DFT results

A (010) slab of Ge1 N4 Si2 (P21/m) (5.9 Å thick film) was studied in PBE+D3, where its IP equals 6.2 eV.

Within rev-vdW-DF2, an isolated sheet of Br2 Pb1 (Cmce) (3-layer stack) is found to have an IP of 7.0 eV.

Within LDA, the (11-20) surface of CaCN2 (R-3m) (9.3 Å film) is found to have an IP of 4.6 eV.

Within HSE06@PBE, a (100) slab of ordered Hf0.5Zr0.5O2 (Pmmn) (5.4 Å thick film) is found to have an IP of 6.1 eV.

Within PW91, a (11-20) slab of LiNbO3-type ZnSnO3 (R3c) (10.7 Å thick film) is found to have an IP of 7.0 eV.

Within r2SCAN+D3(BJ)-ATM, a (11-20) slab of As2 B1 Ga2 Sb1 (P3m1) (3.9 Å thick film) is found to have an IP of 5.3 eV.

A (100) slab of Pb1 S2 (I4/mcm) (12.1 Å thick film) was studied in PBE, where its IP equals 4.7 eV.

Within TPSS, a (11-20) slab of Bi1 Sb1 (R3m) (8.8 Å thick film) is found to have an IP of 4.3 eV.

Within r2SCAN, a (11-20) slab of Ge1 Si1 Sn1 (P3m1) (6.2 Å film with H-terminated surfaces) is found to have an IP of 4.8 eV.

Within HSE06, the (110) surface of zinc-blende CdTe (F-43m) (9.3 Å film) is found to have an IP of 5.8 eV. Measurements on it find an ionisation energy of 5.78 eV ((110) face).

A (100) slab of Al1 O4 Ta1 (C2/m) (17.4 Å thick film) was studied in PBEsol, where its IP equals 7.7 eV.

Within PBE+D3, the (10-10) surface of wurtzite SnC (P63mc) (15.4 Å film, hydrogen-capped) is found to have an IP of 4.4 eV.